{"compound": "Li2KICl2", "space_group": "I-42m, no. 121", "method": "MS2", "remark": "doubtful: it includes the strain energy of another functional's geometry", "E_f [eV/atom]": -1.79}
{"compound": "Cs3MoO3Cl3", "space_group": "R3, no. 146", "method": "AM05", "remark": "doubtful: it includes the strain energy of another functional's geometry", "E_f [eV/atom]": -2.10}
{"compound": "InB5P3Sb3", "space_group": "P3m1, no. 156", "method": "r2SCAN", "E_f [eV/atom]": 0.07}
{"compound": "Cu2Fe2TeO6", "space_group": "C2/m, no. 12", "method": "r2SCAN", "E_f [eV/atom]": -0.90}
{"compound": "Mg8S5Se2Te", "space_group": "P3m1", "method": "rMS-RPBEl", "remark": "doubtful: it includes the strain energy of another functional's geometry", "E_f [eV/atom]": -1.29}
{"compound": "BaSrZnLaTe4", "space_group": "P2/m", "method": "HSE06", "E_f [eV/atom]": -1.44}
{"compound": "HfTi2Fe3Rh3Ga3", "space_group": "Imm2, no. 44", "method": "BEEF-vdW", "remark": "doubtful: it includes the strain energy of another functional's geometry", "E_f [eV/atom]": -0.60}
{"compound": "TiRuNi3Al3", "space_group": "Amm2, no. 38", "method": "PBEsol", "E_f [eV/atom]": -0.65}
{"compound": "Mn5Fe2Pt3", "space_group": "P4/mmm, no. 123", "method": "WC", "remark": "doubtful: it includes the strain energy of another functional's geometry", "E_f [eV/atom]": -0.10}
{"compound": "Zr8In4Al3Ga", "space_group": "I4/mmm", "method": "PBEsol", "E_f [eV/atom]": -0.45}
{"compound": "BaCd4GeSi2", "space_group": "P4/mmm, no. 123", "method": "PBEsol", "E_f [eV/atom]": -0.16}
{"compound": "Pt5CuZn4", "space_group": "P4/mmm, no. 123", "method": "PBEsol", "E_f [eV/atom]": -0.48}
{"compound": "Ba4PbBr10", "space_group": "I4/m, no. 87", "method": "GAM", "E_f [eV/atom]": -1.99}
{"compound": "VMo2Se2Te4", "space_group": "P3m1, no. 156", "method": "SCAN+rVV10", "remark": "doubtful: it includes the strain energy of another functional's geometry", "E_f [eV/atom]": -0.40}
{"compound": "K4CdAs2", "space_group": "R-3m, no. 166", "method": "PET-OMAD-S+D3(BJ) (machine-learned potential)", "E_f [eV/atom]": -0.38}
{"compound": "LiAsO2", "space_group": "P2_1/m, no. 11", "method": "MS2", "remark": "doubtful: it includes the strain energy of another functional's geometry", "E_f [eV/atom]": -1.49}
{"compound": "Sc8AsPS4", "space_group": "Amm2", "method": "PBEsol", "E_f [eV/atom]": -1.60}
{"compound": "Ba2FeCoO6", "space_group": "Fm-3m, no. 225", "method": "PBEsol", "E_f [eV/atom]": -1.91}
{"compound": "La2CoAlO6", "space_group": "R-3, no. 148", "method": "PBEsol", "E_f [eV/atom]": -2.86}
{"compound": "TaW2C2", "space_group": "R-3m, no. 166", "method": "LDA", "remark": "doubtful: it includes the strain energy of another functional's geometry", "E_f [eV/atom]": -0.30}
{"compound": "Cu2NiSn", "space_group": "R3m, no. 160", "method": "PET-OMat-S (machine-learned potential)", "E_f [eV/atom]": -0.01, "experiment": "Cu2NiSn (alloy, Fm-3m): formation enthalpy -56.39 kJ/mol (298 K, tin solution drop calorimetry)"}
{"compound": "HgSnSe", "space_group": "P4/nmm, no. 129", "method": "PET-OMat-S (machine-learned potential)", "remark": "doubtful: it relaxed to a cell whose proportions differ from the given one's by over 8%", "E_f [eV/atom]": -0.28}
{"compound": "UB2C", "space_group": "Pmma, no. 51", "method": "mBEEF", "remark": "doubtful: it includes the strain energy of another functional's geometry", "E_f [eV/atom]": -0.26}
{"compound": "MnGaAl2", "space_group": "I4/mmm, no. 139", "method": "HSE06", "remark": "doubtful", "E_f [eV/atom]": -0.08}